According to PBEsol, ordered Zn0.25Cd0.75O (P-43m, cubic) has a cell volume per atom of 15.1 A^3/atom.
According to TPSS, NbRbSe4Tl2 (I-42m, tetragonal) has a cell volume per atom of 33.5 A^3/atom.
According to OFR2, Al2As4Ba2Sr (C2/m, monoclinic) has a cell volume per atom of 27.5 A^3/atom.
According to SevenNet-0+D3(BJ) (machine-learned potential), Ba4BiO10P3 (P1, triclinic) has a cell volume per atom of 17.8 A^3/atom.
According to TM, Hf3RuIn2 (P4/mmm) has a cell volume per atom of 19.7 A^3/atom.
At the PET-OMat-S+D3(BJ) (machine-learned potential) level, BeO (F-43m, cubic) shows a cell volume per atom of 6.9 A^3/atom. When BeO (P63mc) is measured, the volume is 6.90 Å³/atom (diffraction).
At the rev-vdW-DF2 level, InBPAs (Pmm2) shows a cell volume per atom of 19.4 A^3/atom.
At the rVV10 level, Te4V (C2/c, monoclinic) shows a cell volume per atom of 30.1 A^3/atom.
At the r2SCAN level, CaCl4Rb2 (I4/mmm, tetragonal) shows a cell volume per atom of 33.5 A^3/atom.
At the MACE-MPA-0 (machine-learned potential) level, Mg4MnSe2Te3 (Imm2, orthorhombic) (remark: not the ground state) shows a cell volume per atom of 31.0 A^3/atom.
At the PBEsol level, Co2CuNb3 (P-3m1, trigonal) (-1% uniaxial strain along [11-20]) shows a cell volume per atom of 13.9 A^3/atom.
According to r²SCAN+SOC, F6K2LuNa (I4/m, tetragonal) has a cell volume per atom of 15.9 A^3/atom.
At the PET-MAD-S 1.6+D3(BJ) (machine-learned potential) level, Br6Na2Pt (R-3, rhombohedral) shows a cell volume per atom of 27.2 A^3/atom.
According to PBEsol, Tl2PbI4 (C2/m) has a cell volume per atom of 40.8 A^3/atom.
At the PET-OMat-S (machine-learned potential) level, AlN6Sc4Y (Amm2, orthorhombic) shows a cell volume per atom of 11.7 A^3/atom.
At the HSE06 level, Ag5Pd (P2/m, monoclinic) shows a cell volume per atom of 17.2 A^3/atom.
At the PET-OMat-S (machine-learned potential) level, ordered MgSe0.5Te0.5 (I-42d, tetragonal) (+0.75% biaxial strain in the (100) plane) shows a cell volume per atom of 30.7 A^3/atom.
According to PBEsol, TiRu2Ge (Fm-3m) has a cell volume per atom of 13.6 A^3/atom.
At the HSE06 level, V2PdCu (P4/mmm) shows a cell volume per atom of 13.1 A^3/atom.
At the PBEsol level, FePdPt2 (P4/mmm, tetragonal) (+0.75% uniaxial strain along [110]) shows a cell volume per atom of 14.3 A^3/atom.
At the HSE06+D3(BJ) level, ordered In0.25Al0.75S (P6_3mc, hexagonal) shows a cell volume per atom of 21.9 A^3/atom.
According to r2SCAN, ordered Cs0.5Rb2.5AuBr2 (C2/m, monoclinic) has a cell volume per atom of 42.9 A^3/atom.
According to r²SCAN+rVV10, 3R-MoS2 (+3% uniaxial strain along [0001]) has a cell volume per atom of 18.5 A^3/atom. In experiments on unstrained MoS2 (R3m), the volume is 17.73 Å³/atom (diffraction).
According to r²SCAN+rVV10, AlAuPt2 (P4/mmm, tetragonal) has a cell volume per atom of 15.1 A^3/atom.